[r²SCAN] EuGaSiH [P3m1]: E_f = -0.55 eV atom⁻¹
[r2SCAN+rVV10] hexagonal gallium monotelluride [P63/mmc]: E_f = -0.41 eV atom⁻¹; vs expt.: GaTe (C2/m): formation enthalpy = -78 kJ/mol, or -0.40421 eV/atom (298 K, calorimetry)
[r²SCAN] Pd5SbP [P4/mmm]: E_f = -0.47 eV atom⁻¹
[r²SCAN] Pd2PtSn3 [Cmcm]: E_f = -0.53 eV atom⁻¹
[r2SCAN+rVV10] LiNiN [P-6m2]: E_f = -0.08 eV atom⁻¹
[r²SCAN] Sr2NiNbO6 [R-3]: E_f = -2.68 eV atom⁻¹
[r²SCAN] PtAgH [P63mc]: E_f = 0.00 eV atom⁻¹
[r2SCAN+rVV10] RbPrS2 [R-3m]: E_f = -2.13 eV atom⁻¹
[r²SCAN] CsCl-type Mg0.5Hg0.5: E_f = -0.23 eV atom⁻¹; vs expt.: formation enthalpy = -56.3 kJ/mol for MgHg (298 K, Knudsen effusion mass spectrometry)
[r²SCAN] AlSi34BC34N2 [P3m1]: E_f = -0.32 eV atom⁻¹
[r²SCAN] ScRh4Tl4 [R-3m]: E_f = -0.23 eV atom⁻¹
[r2SCAN+rVV10] CdBrCl [P21/c]: E_f = -1.24 eV atom⁻¹
[r²SCAN] IrPt3Al4 [R3], no spin: E_f = -1.03 eV atom⁻¹
[GGA-PBE] BaRh [Pm-3m]: E_f = 0.12 eV atom⁻¹
[r²SCAN] UReO6 [Pnma]: E_f = -2.40 eV atom⁻¹
[r2SCAN+rVV10] LiAsClF5 [P1]: E_f = -2.31 eV atom⁻¹
[r2SCAN+rVV10] CsNa2YCl6 [P21]: E_f = -2.42 eV atom⁻¹
[r²SCAN] ordered NiSn0.25Ge0.75 [P21/m]: E_f = -0.21 eV atom⁻¹
[r2SCAN+rVV10] Ba3NPo [Pm-3m]: E_f = -1.04 eV atom⁻¹
[r2SCAN+rVV10] AcI2 [P-3m1]: E_f = -1.53 eV atom⁻¹
[r²SCAN] Ge8H [R-3m], treated as non-magnetic: E_f = 0.18 eV atom⁻¹
[r²SCAN] ThRh2Si2 [I4/mmm]: E_f = -1.14 eV atom⁻¹
[r²SCAN] M'-type thulium orthotantalate: E_f = -3.61 eV atom⁻¹
[r²SCAN] ScMg2Al20 [Amm2]: E_f = -0.06 eV atom⁻¹
[r²SCAN] Ca2Pt2Cd [Immm]: E_f = -0.90 eV atom⁻¹
[r²SCAN] wurtzite InP [P63mc]: E_f = -0.37 eV atom⁻¹; vs expt.: InP (F-43m): formation enthalpy = -75 kJ/mol (298 K, thermochemical tables)
[r²SCAN] Pb3ZnW3O12(OH)2 [R-3m]: E_f = -1.83 eV atom⁻¹
[r²SCAN] Pb3Ta2Nb2O13 [Pmma]: E_f = -2.57 eV atom⁻¹
[HSE06+D3] Cd2Ga2S5 [C2]: E_f = -0.79 eV atom⁻¹
[r²SCAN] BaPd2P2 [P4/mmm]: E_f = -0.91 eV atom⁻¹
[r2SCAN+rVV10] LiTlF4 [I41/a]: E_f = -2.47 eV atom⁻¹
[r2SCAN+rVV10] ThNTe [I4/mmm], no spin: E_f = -1.71 eV atom⁻¹